First-principles data

orthorhombic HgSe (Pnma, no. 62) / r2SCAN+D3(BJ) / formation energy -0.21 eV per atom [experimental value: HgSe (α, F-43m): formation enthalpy = -57 kJ/mol (298.15 K, third-law evaluation, uncertainty 20, torsion-effusion vapour pressure)]
orthorhombic PtGe₂ (Pnnm, no. 58) / hybrid DFT (HSE06) / formation energy -0.40 eV per atom
rhombohedral Ba₂NBr (R3̄m, no. 166) / DFT (PBEsol) / formation energy -1.36 eV per atom
tetragonal Mg₂CuAlSe₄ (I4̄2m, no. 121) / DFT (r2SCAN) / formation energy -1.10 eV per atom
Pb4Se2STe (Pm) / DFT-LDA / formation energy -0.35 eV per atom
orthorhombic Mg₃La₃Sc₃CdIn₂ (Imm2, no. 44) / SG4 / formation energy -0.27 eV per atom
ZrNbAlC (P-6m2) / r2SCAN+SOC / formation energy -0.70 eV per atom
cubic MgTiCu₄ (F4̄3m, no. 216) / r2SCAN-L (remark: doubtful: it includes the strain energy of another functional's geometry) / formation energy -0.06 eV per atom
MoPt2Se4Te2 (P-3m1) / DFT (r2SCAN) (remark: doubtful: it includes the strain energy of another functional's geometry) / formation energy -0.41 eV per atom
monoclinic Ni₂GeO₆ (C2/m, no. 12) / RPA@r2SCAN / formation energy -1.04 eV per atom
orthorhombic ZrGa₂ (Cmcm, no. 63) / DFT (r2SCAN) / formation energy -0.49 eV per atom
Cu2CoSnS4 (I-42m) / PET-OMat-S (machine-learned potential) (remark: not the ground state) / formation energy -0.33 eV per atom
trigonal BaSr₂Sb₂ (P3̄m1, no. 164) / DFT (r2SCAN) / formation energy -1.27 eV per atom
Pt3CdAg (P2/m) / PET-MAD-S 1.6 (machine-learned potential) / formation energy -0.14 eV per atom
rhombohedral Nb₂GaC (R3m, no. 160) / DFT (r2SCAN) / formation energy -0.63 eV per atom
tetragonal ordered Ba₄GeAs₀.₅P₀.₅ (I4/mmm, no. 139) / mBEEF / formation energy -0.78 eV per atom
cubic ordered Ta₀.₇₅Nb₀.₂₅CoGe (P4̄3m, no. 215) / DFT-LDA / formation energy -0.60 eV per atom
tetragonal V₃S₂ (I4/mmm, no. 139) / r2SCAN+rVV10 / formation energy -0.89 eV per atom
rammelsbergite (NiAs₂) (Pnnm, no. 58) / DFT (r2SCAN) / formation energy -0.29 eV per atom
SnGe2Pb5 (R3m) / optB88-vdW (remark: doubtful: it includes the strain energy of another functional's geometry) / formation energy 0.26 eV per atom
ZrPbO4 (I-4m2) / RPA@r2SCAN / formation energy -2.21 eV per atom
rhombohedral Cd₂Pt₃Si (R3̄m, no. 166) / hybrid DFT (HSE06) / formation energy -0.62 eV per atom
monoclinic TiNi₂Pt₂ (C2/m, no. 12) / optB88-vdW (remark: doubtful: it includes the strain energy of another functional's geometry) / formation energy -0.53 eV per atom
cubic RhAsSe (P2₁3, no. 198) / optB86b-vdW (remark: doubtful: it includes the strain energy of another functional's geometry) / formation energy -0.57 eV per atom
monoclinic ordered LiGaS₀.₅Te₁.₅ (C2, no. 5) / MACE-MPA-0 (machine-learned potential) / formation energy -0.73 eV per atom
triclinic C₂INO (P1̄, no. 2) / r2SCAN+D3(BJ)-ATM / formation energy 0.04 eV per atom
Mg2SiTe4 (I-42m) / DFT (r2SCAN) / formation energy -0.62 eV per atom
tetragonal AlTlBi₂ (I4̄2d, no. 122) / r2SCAN+SOC / formation energy 0.09 eV per atom
trigonal WSi₅C₆ (P3m1, no. 156) / DFT (r2SCAN) / formation energy -0.14 eV per atom
BaSrSn (F-43m) / vdW-DF2 / formation energy -0.62 eV per atom
tetragonal ordered Hg₀.₇₅Zn₀.₂₅Se (I4̄2m, no. 121) / r2SCAN+D3(BJ)+SOC / formation energy -0.40 eV per atom
orthorhombic CoPt (Pmma, no. 51) / WC (remark: not the ground state; doubtful: it includes the strain energy of another functional's geometry) / formation energy -0.02 eV per atom [experimental value: CoPt (P4/mmm): formation enthalpy = -25 kJ/mol (thermochemical compilation)]